{"formula": "Ti4CN3", "sg": "R-3m", "case": "+0.75% biaxial strain in the (0001) plane", "xc": "PBEsol", "atomic volume [Å3/atom]": 9.6}
{"formula": "FeMgO2", "sg": "P4/mmm", "xc": "PET-OMat-S (machine-learned potential)", "atomic volume [Å3/atom]": 11.2}
{"formula": "B1 ytterbium(II) telluride", "xc": "r2SCAN", "atomic volume [Å3/atom]": 30.9, "lab value": "volume 32.25 Å³/atom (diffraction)"}
{"formula": "In4PAs2Sb", "sg": "Pm", "case": "-1% uniaxial strain along [010]", "xc": "LDA", "atomic volume [Å3/atom]": 28.1}
{"formula": "Al2Mo", "sg": "I4/mmm", "xc": "SevenNet-0 (machine-learned potential)", "atomic volume [Å3/atom]": 15.4}
{"formula": "TiSi2O6", "sg": "C2", "xc": "RPBE", "atomic volume [Å3/atom]": 15.3}
{"formula": "CsTiCl3 (cesium trichlorotitanate(III))", "sg": "P63/mmc", "xc": "PBE", "atomic volume [Å3/atom]": 28.6}
{"formula": "InAu2", "sg": "P63/mmc", "xc": "optB88-vdW", "atomic volume [Å3/atom]": 19.9}
{"formula": "Cs2RbF3", "sg": "I4/mmm", "xc": "MACE-MPA-0 (machine-learned potential)", "atomic volume [Å3/atom]": 26.7}
{"formula": "Sc2O2Se", "sg": "I-4m2", "xc": "SevenNet-0 (machine-learned potential)", "atomic volume [Å3/atom]": 16.6}
{"formula": "Ga3Ge2", "sg": "R-3m", "xc": "optB88-vdW", "atomic volume [Å3/atom]": 20.5}
{"formula": "monoclinic Sn5Cu6", "case": "+2% biaxial strain in the (001) plane", "xc": "PET-MAD-S 1.6 (machine-learned potential)", "atomic volume [Å3/atom]": 18.0, "lab value": "unstrained Sn5Cu6 (C2/c): volume 17.78 Å³/atom (diffraction)"}
{"formula": "Ag2MnC2O6", "sg": "P21/c", "xc": "PBE+U", "atomic volume [Å3/atom]": 16.7}
{"formula": "In2GaLaO6", "sg": "R3", "xc": "PBE", "atomic volume [Å3/atom]": 13.1}
{"formula": "ZnMnV", "sg": "Ama2", "xc": "PBE", "atomic volume [Å3/atom]": 13.1}
{"formula": "ordered Sn0.75Si0.25", "sg": "P-4m2", "xc": "PBE+SOC", "atomic volume [Å3/atom]": 32.5}